DFT results

According to TPSSh, Cu2CdSiS2TeSe (P1) has a computed band gap of 1.42 eV.
At the AM05 level, K2Li2TiSe4 (C222) (shear strain of +1.5% between the [100] and [001] directions) shows a computed band gap of 1.76 eV.
According to DFT-HSE06, ZrB (Cmcm) has a computed band gap of 0.00 eV. In the lab, ZrB (cubic, Fm-3m) shows a band gap of 0 eV (a metal, no gap).
According to DFT-HSE06, strontium acetylide (C2/m) (using the CaC2 cell parameters) has a computed band gap of 3.20 eV.
At the r2SCAN+SOC level, La2YSn (P4/mmm) shows a computed band gap of 0.00 eV.
At the DFT-HSE06 level, Ca2NI (P63/mmc) (at 0.5 GPa) shows a computed band gap of 3.43 eV.
At the WC level, Nb4Ru (I4/m) shows a computed band gap of 0.00 eV.
At the B1WC level, Ba2ZnSeO6 (Fm-3m) shows a computed band gap of 1.23 eV.
At the MS-B86bl level, antiperovskite tetrairon mononitride shows a computed band gap of 0.00 eV.
According to PBE0+SOC, monoclinic aluminum orthoniobate (+3% [010] uniaxial strain, lateral dimensions fixed) has a computed band gap of 5.78 eV.
According to DFT-HSE06, Zr6GaZn (P-6m2) has a computed band gap of 0.00 eV.
At the HSEsol level, Pb2AsI (R-3m) shows a computed band gap of 0.00 eV.
At the mBJ level, YHOSe (P21/m) (-3% biaxial strain in the (001) plane) shows a computed band gap of 2.88 eV.
According to DFT-HSE06, copper aluminum selenide (P42/m) has a computed band gap of 3.64 eV. In the lab, CuAlSe2 (I-42d) shows a band gap of 2.67 eV (295 K).
According to HISS, Ge9C (R3m) (using the Si9C cell parameters) has a computed band gap of 0.00 eV.
At the DFT-HSE06 level, CaY2InN (P4/mmm) shows a computed band gap of 0.00 eV.
According to DFT-HSE06, V4NbGe4 (I4/m) has a computed band gap of 0.00 eV.
At the HSE12 level, MgAuZn2 (I4/mmm) shows a computed band gap of 0.00 eV.
According to HSEsol, SrCaAl (P4/nmm) has a computed band gap of 0.00 eV.
According to TASK, β-Al2TiO5 (Cmcm) (+0.75% biaxial strain in the (100) plane) has a computed band gap of 3.87 eV.
At the WC level, Cd6Te5Se (Cm) (+2.25% equibiaxial strain in (010), other strain components zero) shows a computed band gap of 0.21 eV.
According to DFT-HSE06, BaScLiSSe2 (Cmcm) has a computed band gap of 2.08 eV.
According to DFT-HSE06, NiCu4 (I4/m) (+2.4% equibiaxial strain in (001), other strain components zero) has a computed band gap of 0.00 eV. In experiments on unstrained Cu0.8Ni0.2 (alloy), the band gap is 0 eV (metallic, no gap).
According to mTASK, titanium disulphide (P42/mnm) has a computed band gap of 0.21 eV. As measured, TiS2 (CdI2 type, P-3m1) has a band gap of 0.3 eV (single crystal).
According to DFT-HSE06, Ba3Al2WO9 (P-3m1) has a computed band gap of 3.91 eV.
According to LAK, Ni2AgSn (P63/mmc) (on the lattice of Ni2InSn) has a computed band gap of 0.00 eV.
At the B3LYP level, Ca2SnSe2S (Imm2) shows a computed band gap of 2.28 eV.
According to LAK, LaCu2Al (R-3m) has a computed band gap of 0.00 eV.
According to LDA (VWN), ZrNiGe half-Heusler ((001) in-plane biaxial strain of +1.5%) has a computed band gap of 0.58 eV.
According to DFT-HSE06, NaBVO4 (I-4) has a computed band gap of 2.77 eV.
According to B3LYP, ordered Sn0.25Si0.75O2 (C2/m) (using the GeSi3O8 cell parameters) has a computed band gap of 6.95 eV.
According to DFT-HSE06, Ca2AgCuS4 (C2/m) has a computed band gap of 0.74 eV.